Computed values

Within LDA+U+SOC, hexagonal GdCsS$_{2}$ (space group P6$_{3}$/mmc) is found to have a largest spin moment on one atom of 6.829 μB and a largest orbital moment on one atom, in size of 0.014 μB.
Within LDA+U, rhombohedral GaVF$_{6}$ (space group R-3) ((0001) biaxial strain, ε = +1.5%) is found to have a largest spin moment on one atom of 1.844 μB.
TiIrCoAl (space group F-43m) was studied in PBEsol+SOC, where its largest spin moment on one atom equals 0.934 μB and its largest orbital moment on one atom, in size equals 0.013 μB.
CaMnF6 (space group R-3) (-4.5% uniaxial strain along [0001], other dimensions held) was studied in HISS, where its largest spin moment on one atom equals 2.651 μB, its energy relative to the unstrained cell equals 3.799 meV/atom and its uniaxial stress, positive in tension equals -1.659 GPa.
Within DFT-LDA, triclinic TiYBr$_{2}$Cl$_{4}$ (space group P1) is found to have a largest spin moment on one atom of 0.837 μB and an energy of mixing from YBrCl2 and TiBrCl2 in the P1 structure of 35.78 meV/atom.
Within DFT (PBEsol), Cs2KCuF6 (space group Fm-3m) (-2.4% biaxial strain in the (111) plane, other dimensions held) is found to have a largest spin moment on one atom of 1.125 μB, an energy relative to the unstrained cell of 6.004 meV/atom and a mean in-plane stress, positive in tension of -2.415 GPa.
CsOsF6 (space group R-3m) (+1.2% shear strain between [1-100] and [11-20]) was studied in DFT (r2SCAN), where its largest spin moment on one atom equals 1.675 μB, its energy relative to the unstrained cell equals 0.083 meV/atom and its shear stress equals 0.120 GPa.
Within DFT (r2SCAN), cubic AlNiCrTi (space group F-43m) (+2.4% uniaxial deformation along [001], cell otherwise fixed) is found to have a largest spin moment on one atom of 3.620 μB, an energy relative to the unstrained cell of 4.482 meV/atom and a uniaxial stress, positive in tension of 4.141 GPa.
Fr2MoAgBr6 (space group Fm-3m) was studied in DFT (PBEsol), where its largest spin moment on one atom equals 2.266 μB, its Poisson's ratio (Hill average) equals 0.334, its longitudinal speed of sound in a polycrystal equals 2.751 km/s, its transverse speed of sound in a polycrystal equals 1.373 km/s and its elastic Debye temperature equals 145.5 K.
Within HSE12s, rhombohedral Mn$_{3}$ZnTe$_{4}$ (space group R3m) (remark: not the ground state) is found to have a largest spin moment on one atom of 4.610 μB.
trigonal EuMg$_{2}$As$_{2}$ (space group P-3m1) ((0001) biaxial strain, ε = -1.5%) was studied in PBEsol+D3(BJ)+U, where its largest spin moment on one atom equals 6.732 μB, its energy relative to the unstrained cell equals 4.412 meV/atom and its mean in-plane stress, positive in tension equals -2.045 GPa.
Within HISS, VSeBr (space group P21/m) (at 2 GPa) is found to have a largest spin moment on one atom of 2.099 μB.
NiCN2 (space group Cmcm) was studied in hybrid DFT (HSE06), where its largest spin moment on one atom equals 1.664 μB.
Within PBEsol+SOC, MgFeF6 (space group R-3) is found to have a largest spin moment on one atom of 3.245 μB and a largest orbital moment on one atom, in size of 0.004 μB.
Within DFT (PBEsol), triclinic CuC$_{2}$N$_{2}$Se$_{2}$ (space group P-1) (in the CuC$_{2}$N$_{2}$S$_{2}$ lattice) is found to have a largest spin moment on one atom of 0.400 μB.
Within PBEsol+U, orthorhombic V$_{2}$MgO$_{5}$ (space group Cmcm) is found to have a largest spin moment on one atom of 0.792 μB.
rhombohedral VSrF$_{6}$ (space group R-3m) ((11-20) biaxial strain, ε = +2%) was studied in DFT (PBEsol), where its largest spin moment on one atom equals 0.811 μB, its energy relative to the unstrained cell equals 1.516 meV/atom and its mean in-plane stress, positive in tension equals 0.904 GPa.
When CuF2 (monoclinic distorted rutile, P21/c) is measured, the ordered moment is 0.75 μB (for Cu, neutron powder diffraction). Within vdW-DF2, orthorhombic CuF$_{2}$ (space group Cmce) is found to have a largest spin moment on one atom of 0.713 μB.
Within r2SCAN+rVV10, monoclinic Ta$_{2}$NiS$_{2}$O$_{4}$ (space group Cm) is found to have a largest spin moment on one atom of 1.605 μB.
Within optB86b-vdW+U, monoclinic InCrAu$_{2}$O$_{4}$ (space group C2/m) (remark: not the ground state) is found to have a largest spin moment on one atom of 2.953 μB.
triclinic RuLaSr$_{2}$O$_{6}$ (space group P-1) was studied in WC (remark: not the ground state), where its largest spin moment on one atom equals 1.908 μB.
Within DFT (r2SCAN), TiV2MoO6 (space group R3) (remark: doubtful) is found to have a largest spin moment on one atom of 1.724 μB.
Heusler GaFe$_{2}$Cr was studied in DFT (r2SCAN), where its largest spin moment on one atom equals 2.551 μB.
rhombohedral FeLu$_{2}$KO$_{6}$ (space group R-3) was studied in r2SCAN+rVV10, where its largest spin moment on one atom equals 2.517 μB.
orthorhombic MnCa$_{2}$O$_{3}$ (space group Immm) was studied in r2SCAN+rVV10, where its largest spin moment on one atom equals 4.395 μB.
tetragonal CuSrBr$_{4}$ (space group I4/mcm) was studied in hybrid DFT (HSE06), where its largest spin moment on one atom equals 0.559 μB.
Within LDA+U+SOC, CsDyS2 (space group P63/mmc) is found to have a largest spin moment on one atom of 4.820 μB and a largest orbital moment on one atom, in size of 2.455 μB.
PdNiCl6 (space group R-3) was studied in PBE0 (remark: not the ground state), where its largest spin moment on one atom equals 1.650 μB.
Sr8CoIrAu2 (space group I4/mmm) was studied in hybrid DFT (HSE06) (remark: doubtful), where its largest spin moment on one atom equals 2.127 μB.
Experimentally, unstrained ScSbNi2O6 (trigonal corundum-related Ni3TeO6 type, R3) has an ordered moment of 1.87 μB (for Ni, 1.7 K, neutron powder diffraction). rhombohedral ScSbNi$_{2}$O$_{6}$ (space group R3) ((11-20) biaxial strain, ε = -0.5%) was studied in r2SCAN+rVV10 (remark: not the ground state), where its largest spin moment on one atom equals 1.677 μB.
Within r2SCAN-L, tetragonal CuAgAsO$_{4}$ (space group I-4) (sheared by +4.5% between the [100] and [001] axes) is found to have a largest spin moment on one atom of 0.599 μB.
monoclinic GaMoO$_{3}$ (space group P2$_{1}$/m) was studied in PBEsol+SOC (remark: not the ground state), where its largest spin moment on one atom equals 2.445 μB and its largest orbital moment on one atom, in size equals 0.074 μB.